DFT-r2SCAN run on CaLu₂P₄Ti (No. 10) finished: average volume per atom = 20.2 Å^3/atom
HISS run on Ba₂CuPt (No. 160), (0001) plane strained biaxially by -0.75% finished: DOS within ~0.2 eV of E_F = 0.737 states/eV per atom, mean Fermi velocity ⟨v_F⟩ = 3.950 10⁵ m/s, energy difference ΔE with respect to the unstrained lattice = 1.072 meV atom⁻¹, mean in-plane stress σ_∥ (positive = tensile) = -0.579 GPa
DFT-r2SCAN run on LaPb₂PtSi (No. 107) finished: formation energy per atom = -0.54 eV atom⁻¹
DFT-r2SCAN run on Ba2TlP2 (Cmc21) (remark: doubtful) finished: DOS within ~0.2 eV of E_F = 0.291 states/eV per atom
DFT-PBEsol run on In₈IrLa₂ (No. 123), under uniaxial strain of +2% in the [110] direction finished: average volume per atom = 24.7 Å^3/atom; vs experiment: unstrained In8IrLa2 (P4/mmm): volume 24.79 Å³/atom (293 K, diffraction)
DFT (LDA) run on InS (indium monosulfide) (No. 58) (remark: doubtful: it relaxed to a cell whose proportions differ from the given one's by over 8%) finished: median photon energy of the optical transitions = 3.737 eV
HISS+SOC run on LiZrNiIn (P4/nmm) (remark: doubtful: it includes the strain energy of another functional's geometry) finished: energy per atom referenced to the F4̄3m atomic arrangement = 243.1 meV atom⁻¹
rSCAN run on FeIr₃ (No. 221), constrained to the UIr₃ lattice finished: total magnetic moment per atom = 1.15 μB/atom
DFT-HSE06 run on Br₅IMg₂Mn (No. 8), ferromagnetic configuration finished: largest local magnetic moment (spin contribution) = 4.555 μB
DFT-HSE06 run on AgAlS₂ (silver aluminum disulfide) (No. 40) finished: computed energy band gap = 1.24 eV; vs experiment: AgAlS2 (I-42d): band gap 3.19 eV (the energy of the direct band-edge exciton, at 300 K, by thermoreflectance spectroscopy, on a single crystal)
PBEsol+DMFT run on CoPt₉W₂ (No. 123) finished: computed energy band gap = 0.00 eV
r2SCAN+rVV10 run on alpha-lead monoxide, [100], [001] shear strain component = +4.5% finished: conduction-band effective mass = 0.33 m_0
DFT (LDA) run on HfO₈Ta₂V (No. 21), at 12 GPa finished: DOS within ~0.4 eV of E_F = 0.326 states/eV per atom, spin polarization near the Fermi level = 78.59 %, largest local magnetic moment (spin contribution) = 1.707 μB
DFT-r2SCAN run on Si₂Sn₃Y₂ (No. 12) finished: B_0 = 62 GPa
DFT-r2SCAN run on Al₃Fe₂ (No. 164), constrained to the Fe₂Ga₃ lattice finished: total magnetic moment per atom = 0.86 μB/atom
DFT-PBEsol run on Ca₂Nb₂O₇ (calcium pyroniobate) (No. 12), (001) plane strained biaxially by +2% finished: energy difference ΔE with respect to the unstrained lattice = 4.394 meV atom⁻¹, mean in-plane stress σ_∥ (positive = tensile) = 2.303 GPa